Computed values

| formula | symmetry | lab value | theory | remark | maximum zone-center phonon frequency (no LO-TO splitting) [cm⁻¹] |
|---|---|---|---|---|---|
| LiZnNbO$_{4}$ (lithium zinc niobate) | No. 74 | LiZnNbO4 (P4122): highest zone-centre phonon 816.1 cm⁻¹ (powder, Raman at room temperature) | r2SCANh | without LO-TO splitting | 774 |
| Bi$_{3}$O$_{7}$Ta | No. 63 | - | r2SCANh | without LO-TO splitting | 880 |